Simulation summary

Li2CdSiS2Se2 (space group Cc) (+1.5% biaxial strain in the (001) plane) was studied in HSE12, where its calculated lowest direct band-gap energy E_dir equals 3.235 eV.
Within PBEsol, BaScAgSe3 (space group P21/m) (+0.8% biaxial strain in the (001) plane) is found to have a calculated lowest direct band-gap energy E_dir of 0.661 eV.
Within HSE06+D3(BJ), C2H6S2 (space group P2_12_12_1, #19) (+3% shear strain between [100] and [010]) is found to have a calculated lowest direct band-gap energy E_dir of 5.449 eV, a harmonic average of the effective mass of holes over crystal directions of 3.634 mₑ, an energy difference ΔE with respect to the unstrained lattice of 0.160 meV/atom and a τ_shear of 0.101 GPa.
Ba2PbTe3 (space group P-3m1, #164) was studied in LDA, where its calculated lowest direct band-gap energy E_dir equals 1.521 eV.
Within QSGW, CdHfSi2O7 (space group C2, #5) is found to have a calculated lowest direct band-gap energy E_dir of 7.389 eV and a median ħω of optical transitions of 14.71 eV.
Within M11, Cd4SnO5 (space group I4, #79) is found to have a calculated lowest direct band-gap energy E_dir of 7.776 eV.
C6H5IN2 (space group P-1, #2) (at 4 GPa) was studied in rev-vdW-DF2, where its calculated lowest direct band-gap energy E_dir equals 1.292 eV.
Within evGW@r2SCAN, SiC2N4 (space group Pn-3m, #224) (+2.4% biaxial strain in the (111) plane) is found to have a calculated lowest direct band-gap energy E_dir of 7.327 eV and a median ħω of optical transitions of 10.90 eV.
aluminum tungstate (Al2W3O12) (space group Pbcn, #60) was studied in DD-r2SCANH, where its calculated lowest direct band-gap energy E_dir equals 7.988 eV.
Within r2SCAN, Ca2LaNbO6 (space group P21/c) (+0.5% uniaxial strain along [001]) is found to have a calculated lowest direct band-gap energy E_dir of 4.014 eV.
chalcopyrite copper gallium sulfide (-3% uniaxial strain along [110], other dimensions held) was studied in HSE06, where its calculated lowest direct band-gap energy E_dir equals 2.334 eV and its uniaxial stress (+ tensile, − compressive) equals -4.380 GPa. When unstrained CuGaS2 (I-42d) is measured, the band gap is 2.47 eV (295 K, E0(A) transition).
BaSb (space group P-6m2, #187) was studied in LDA (remark: doubtful: the gap is so narrow that the bands may be crossed or inverted), where its calculated lowest direct band-gap energy E_dir equals 0.795 eV.
Within PBEsol, Cd2Be3S3Se2 (space group Imm2, #44) is found to have a calculated lowest direct band-gap energy E_dir of 1.719 eV.
HgZnSSe (space group P3m1, #156) was studied in PBEsol (remark: doubtful: the gap is so narrow that the bands may be crossed or inverted), where its calculated lowest direct band-gap energy E_dir equals 0.138 eV.
Within r2SCAN+D3(BJ), TeP2O6F2 (space group P-3, #147) (+2% biaxial strain in the (0001) plane) is found to have a calculated lowest direct band-gap energy E_dir of 4.092 eV.
Mg2TeCl2 (space group P-3m1, #164) was studied in r2SCAN+rVV10, where its calculated lowest direct band-gap energy E_dir equals 1.999 eV.